Crystal; Symmetry; System; experiment; Theory; Result
PbSnS3; Pnma; start: r²SCAN; band gap 1.05 eV (orthorhombic); G₀W₀@r2SCAN; "G0W0-corrected r2SCAN minimum direct band gap 1.82 eV; ΔE_g (direct minus fundamental, G0W0 from r²SCAN) 0.04 eV"
K3CuZn2As3; P-62m; -; -; the learned potential PET-MAD, at its own relaxed structure and not DFT's; "MLIP-relaxed volume 25.60 Å³ per atom; MLIP formation energy of the MLIP-relaxed structure -0.501 eV atom⁻¹; ML-potential energy above competing phases at the potential's own optimised structure 48 meV/atom"
ZrC; P6_3/mmc; -; ZrC (Fm-3m): volume 12.98 Å³/atom (298 K, diffraction); DFT (PBE); volume per atom 13.0 Å³ per atom
Cs2ScAgC6; Amm2; -; -; DFT (PBEsol); ΔE_f 0.43 eV atom⁻¹
SrNi3Pd2Si3; Cmcm; spin polarization neglected; -; DFT (r2SCAN); computed band gap 0.00 eV
LaMnSbN; P4/nmm; -; -; r2SCAN+rVV10; volume per atom 22.1 Å³ per atom
CsNa2BP2; I4/mmm; -; -; DFT (r2SCAN); ΔE_f -0.53 eV atom⁻¹
Sc2(BO3)F3; P321; -; -; hybrid DFT (HSE06); "computed direct band gap 7.07 eV; theoretical density 3.35 g cm⁻³; signed distance to the hull of all other phases (positive above) 13 meV/atom"
Ti3V2Ir2Ge; P-4m2; -; -; DFT (PBE); ΔE_f -0.51 eV atom⁻¹
NaLaHf2O6; R3; -; -; r2SCAN+rVV10; "theoretical density 7.75 g cm⁻³; signed distance to the hull of all other phases (positive above) 34 meV/atom; cohesive energy E_c 7.14 eV atom⁻¹"
BaHgS2; Pmc2_1; -; -; r2SCAN+rVV10; ΔE_f -1.38 eV atom⁻¹
Ti2VB4C; P3m1; -; -; DFT (r2SCAN); magnetic moment 0.00 Bohr magnetons per atom
Sc2ZrFe6; I41/amd; -; -; DFT (r2SCAN); "highest magnetic moment on any atom 2.50 μ_B; saturation magnetization 0.91 T; modulus of the electron spin polarization P(E_F) 34 %"
TlAuSe; Cmcm; -; -; DFT (PBEsol); volume per atom 27.9 Å³ per atom
FeBr2·2H2O; Cm; -; -; r2SCAN+U+rVV10; "highest magnetic moment on any atom 3.41 μ_B; saturation magnetization 0.00 T; magnetic energy difference ΔE = E_other − E_FM (lowest-energy other order) -33.7 meV per magnetic atom"
Cs2KNiO4; P2_1/m; -; -; r2SCAN+rVV10; volume per atom 20.6 Å³ per atom
Rh2CoSn; I4/mmm; -; saturation moment per atom 0.61 μB; DFT (PBE); magnetic moment 0.57 Bohr magnetons per atom
KSiBO4; C2; -; -; DFT (r2SCAN); ε_∞ (r2SCAN) 2.51
La3NbSb5; P-62m; spin polarization neglected; -; DFT (r2SCAN); "theoretical density 7.34 g cm⁻³; cohesive energy E_c 4.51 eV atom⁻¹; density of states at the Fermi energy 0.36 per eV per atom"
In2S3; R-3c; -; -; DFT (r2SCAN); "shear modulus of elasticity 28 GPa; Young's modulus (Y) 74 GPa"
TlCu3S2; C2/m; -; formation enthalpy -159 kJ/mol (298 K, EMF); r2SCAN+rVV10; ΔE_f -0.29 eV atom⁻¹
Ni9As; P4/m; -; -; DFT (PBE); bulk modulus B 190 GPa
γ′-TiCo3; -; -; -; DFT (r2SCAN); magnetic moment 0.71 Bohr magnetons per atom
Ti7Ta2C6; R-3; -; -; DFT (r2SCAN); volume per atom 12.3 Å³ per atom